Calculated properties

NaInSnO₄ (Pmc2₁), in the unit cell of CuInSnO₄
functional: DFT-r2SCAN
computed E_g: 2.31 eV

HfSnS₂Se₂ (P2/m)
functional: RPBE
N(E_F): 0.124 states/eV per atom

SbInSe₂Te, sheet
functional: DFT-HSE06
remark: doubtful
E_vac − E_CBM: 3.90 eV

CuFeSeTe (Pmm2), under biaxial strain of +0.8% in the (001) plane
functional: rev-vdW-DF2
density of states within about 0.4 eV of the Fermi energy: 0.413 states/eV per atom
maximum local spin moment: 2.857 Bohr magnetons
E_strain: 0.449 meV atom⁻¹
mean in-plane stress σ_∥ (positive = tensile): 0.542 GPa

stannite Cu₂HgGeS₄ (I-42m)
functional: DFT-r2SCAN
minimum optical phonon frequency ω_min at the Γ point (imaginary modes negative): 44.46 cm-1

CaCoO₂ (P4/mmm), uniaxially strained by +1% along [100]
functional: DFT-PBE
c-axis length: 3.237 angstrom
mass density: 4.622 g/cc
avg. NN distance r_NN: 2.049 angstrom
smallest first-neighbour distance of oxygen: 1.892 angstrom
maximum first-shell O–neighbour separation r_max: 1.920 angstrom
strain averaged over the two transverse directions: -0.330 %

tantalum nitride (P6₃/mmc)
functional: MACE-MPA-0 (machine-learned potential)
V/N: 10.8 Å³/atom
experimental value: volume 9.89 Å³/atom (diffraction)

NbW₃S₇Se (P3m1)
functional: GFN1-xTB (tight binding)
single-crystal elastic constant C33: 86.37 GPa
single-crystal elastic constant C44: 7.57 GPa
polycrystalline Poisson's ratio ν (Hill average): 0.289

KYS2 (R-3m), +1% uniaxial strain along [11-20]
functional: DFT-PBEsol
remark: doubtful
average electron effective mass: 0.55 mₑ

L10 FePd (P4/mmm), spins ferromagnetic
functional: DFT-PBEsol
formation energy from the elements: -0.03 eV per atom

Hf₂ZrWSi₄ (Pmm2)
functional: RPBE
remark: doubtful: it includes the strain energy of another functional's geometry
formation energy from the elements: -0.28 eV per atom

sodium arsenide (P6₃/mmc)
functional: PET-OMAD-S (machine-learned potential)
V/N: 24.9 Å³/atom
experimental value: volume 25.17 Å³/atom (diffraction)